Simulation summary

1. tetragonal Sc8InS4 in I4/m, tetragonal: r2SCAN with the coupling to phonons r2SCAN electronic specific heat coefficient γ, including any spin-orbit correction 11.68 mJ/(mol K²)
2. cubic MgMo2O4 in Fd-3m, cubic: HSE06 calculated VBM–CBM gap 2.62 eV
3. cubic Y2Mn2O7 in Fd-3m, cubic: HSE06 calculated VBM–CBM gap 2.71 eV
4. β-sodium metaaluminate: r2SCAN V/N 12.3 Å³ per atom
5. HfNb3C4 in Cmmm: r2SCAN, for the best-conducting or the mean polarisation (remark: above a zero of ε1 at 2.03 eV that is too damped to count) energy of the first plasmon for the polarisation of highest conductivity or averaged over polarisations 17.84 eV
6. orthorhombic BaSbF5 in Pbcm, orthorhombic: r2SCAN+rVV10 modulus of elasticity in shear 19 GPa, elastic modulus (E) 48 GPa
7. triclinic Cu2ZnSiSe3S in P1, triclinic: r2SCAN modulus of elasticity in shear 33 GPa, elastic modulus (E) 87 GPa
8. ScInO3 in P63cm: r2SCAN r2SCAN-BTE κl ∥ a at 300 K 2.25 W/(m K), κL along b at 300 K (r2SCAN, phonon BTE) 2.25 W/(m K), c-axis κ_lat at 300 K from first-principles Boltzmann transport (r²SCAN) 3.65 W/(m K), Λ50 at 300 K (phonon BTE, r2SCAN) 21.5 nm, directionally averaged lattice thermal conductivity κl at 300 K for a monoisotopic composition (Peierls–Boltzmann equation, r2SCAN) 2.73 W/(m K), four-phonon contribution to the total scattering rate of heat-carrying phonons at 300 K (BTE, r2SCAN) 9.7 %
9. Mg2Zn3SeS4 in I-4m2: Boltzmann equation in r2SCAN Wigner coherence term as a fraction of the total lattice thermal conductivity at 300 K (r2SCAN, Boltzmann transport) 1.56 %, max/min LTC anisotropy at 300 K (DFT-r2SCAN + BTE) 1.83, lattice thermal conductivity along the least conductive direction at 300 K (BTE, r2SCAN) 8.64 W/(m K), r2SCAN BTE mode-averaged phonon linewidth normalized by frequency at 300 K 1.32 %, r2SCAN direction-averaged lattice thermal conductivity κL at 300 K 13.4 W/(m K)
10. trigonal Nd2GeBr2 in P-3m1, trigonal: G0W0@r2SCAN (remark: 4f levels left out) calculated minimum direct G0W0 band gap without excitonic effects 0.87 eV
11. monoclinic ordered Zr0.5Ti0.5Te2 in P2/m, monoclinic: vdW-DF3-opt2 volumetric mass density 6.44 g/cc, energy above the convex hull of competing phases 12 meV per atom, density of states at the Fermi energy 0.43 per eV per atom
12. orthorhombic strontium zinc oxide (SrZnO2) in Pmc2_1, orthorhombic: HSE06 optical dielectric constant 3.52, minimum optical phonon frequency at q = 0 107 cm-1, top of the phonon spectrum at Γ with the LO–TO correction applied 621 cm-1
13. monoclinic BaCuSiTe3 in Pc, monoclinic: r2SCANh formation energy per atom -0.85 eV atom⁻¹
14. Cu2SiSe3 in Cc: B3LYP calculated VBM–CBM gap 1.55 eV
15. Li2BeSiO4 in Pc: HSE06 static relative permittivity 6.2
16. double perovskite LiNd2OsO6: r2SCAN bulk elastic modulus 123 GPa
17. ZnCr2Te4 in Fd-3m: r2SCAN, for the best-conducting or the mean polarisation threshold energy for interband transitions to give ε″ = 1 (most conductive or averaged polarisation) 0.95 eV
18. AgCuVO4 in Pnma, (110) surface: r2SCAN surface energy γ 0.61 J m⁻²
19. orthorhombic MgVO3 in Cmcm, orthorhombic, gap: own, wavelength: 365, period: 100, width: 30, height: 150: Meep, on r2SCAN+U wire-grid polarizer extinction ratio at 365 nm 0.8 dB, wire grid polarizer transmission (365 nm) 93 %
20. hexagonal Nb2VB6 in P6/mmm, hexagonal: r2SCAN modulus of elasticity in shear 224 GPa, elastic modulus (E) 536 GPa
21. cubic CoPt3 in Pm-3m, cubic: r2SCAN V/N 14.5 Å³ per atom [lab value: volume = 14.06 Å³/atom (diffraction)]
22. YSi2 in Cmmm, (170) surface: r2SCAN surface energy γ 0.84 J m⁻²
23. trigonal Bi4AsTe7 in P-3m1, trigonal: r2SCAN, for the best-conducting or the mean polarisation (remark: above a zero of ε1 at 0.27 eV that is too damped to count) energy of the first plasmon for the polarisation of highest conductivity or averaged over polarisations 6.07 eV
24. rhombohedral MnZrO3 in R-3, rhombohedral: r2SCAN with independent particles and HSE06's gap, at 589 nm Δn at 589 nm (for hν < direct Eg) 0.086, n at 589 nm (for ħω < direct Eg) 2.09
25. hexagonal Sc2AsTe in P6_3/mmc, hexagonal, spin-orbit: if heavy: the Boltzmann equation for a metal (r2SCAN, scaled by Ziman's formula, with PBEsol's spin-orbit correction) Ziman resistivity ρe-ph at T = 77 K (r²SCAN plus SOC correction, if any) 3.27 μΩ-cm
26. YZr5N4 in C2/m: r2SCAN modulus of elasticity in shear 105 GPa, elastic modulus (E) 263 GPa
27. rhombohedral Y2TiAl3 in R-3m, rhombohedral: r2SCAN bulk elastic modulus 82 GPa
28. hexagonal V5Ge3C in P6_3/mcm, hexagonal, (10-11) face: r2SCAN surface energy γ 1.99 J m⁻²
29. Mg2V4O9 in Cc: r2SCAN+U largest site-resolved magnetic moment 1.42 μ_B, volume magnetization μ0M 0.47 T, energy by which FM order is favored over the best competing order 17 meV per magnetic atom
30. tetragonal SrLa2Te4 in I-42d, tetragonal: HSE06 V/N 33.1 Å³ per atom
31. hexagonal Hf5Bi4 in P6_3/mcm, hexagonal: r2SCAN magnetization M 0.00 μ_B/atom
32. tetragonal LaAgOTe in P4/nmm, tetragonal: r2SCAN bulk elastic modulus 67 GPa